Calculated properties

| compound | symmetry | system | method | remark | result | experiment |
|---|---|---|---|---|---|---|
| cubic SrNbO3 | - | under biaxial strain of +2% in the (001) plane | DFT-r2SCAN | - | cell volume per atom 13.5 A^3/atom | unstrained SrNbO3 (Pnma): volume 13.07 Å³/atom (diffraction) |
| C18H16Se2 | P21/c | - | HSE06+D3(BJ) | doubtful: it includes the strain energy of another functional's geometry | enthalpy of formation -0.01 eV atom⁻¹ | - |
| SnGeSc4Te8 | R3m | - | LMBJ | - | calculated VBM–CBM gap 0.88 eV | - |
| Cs3Au2I | P4/mmm | - | DFT (LDA) | - | minimum optical phonon frequency ω_min at the Γ point (imaginary modes negative) 31.59 cm⁻¹ | - |
| InSb | P63/mmc | in the unit cell of InAs | HSE12s | - | electronic density of states near the Fermi level (within about 0.2 eV) 0.310 states/eV per atom; average band velocity magnitude at EF 10.85 10⁵ m/s | - |
| Al2RuCu2 | I4/mmm | - | DFT-r2SCAN | - | enthalpy of formation -0.49 eV atom⁻¹ | - |
| FeCo2InN | P4/mmm | - | PET-OMat-S (machine-learned potential) | - | bulk modulus B 143 GPa | - |
| 1T-SnSe2 | P-3m1 | biaxially strained by +1.5% in the (10-10) plane, cell otherwise fixed | HSE06+D3 | - | average distance from each atom to its closest neighbor 2.695 Å; shortest Sn–X distance (X in the first shell) 2.695 Å; longest center-to-vertex distance in the Sn coordination polyhedron 2.715 Å | - |
| ZrSn2S6 | P-31m | - | vdW-DF2 | without LO-TO splitting | highest optical phonon frequency at Γ 296 cm⁻¹ | - |
| BaTiAs2O8 | P-3 | under biaxial strain of +3% in the (0001) plane | DFT-HSE06 | - | cell volume per atom 15.2 A^3/atom | - |
| Ca4Co3Ir3Pb2 | R-3m | - | TASK | - | electronic density of states near the Fermi level (within about 0.4 eV) 0.678 states/eV per atom; spin polarization ratio near the Fermi energy -30.78 %; highest spin moment of any atom 1.903 μB | - |
| TaRu3 | I4/mmm | in the unit cell of TaAl3 | DFT-PBEsol | - | electronic density of states near the Fermi level (within about 0.2 eV) 1.256 states/eV per atom; average band velocity magnitude at EF 3.617 10⁵ m/s; Hill-averaged shear modulus GH 101.5 GPa; polycrystalline Young's modulus (Hill) 261.0 GPa; single-crystal elastic constant C11 323.9 GPa; single-crystal elastic constant C12 215.6 GPa | - |